Cs4Ru2OCl10 (Pbca): theory against experiment

Volume: calculated: r2SCAN+rVV10 29.11 Å³/atom | experiment: 30.08 Å³/atom (293 K, diffraction)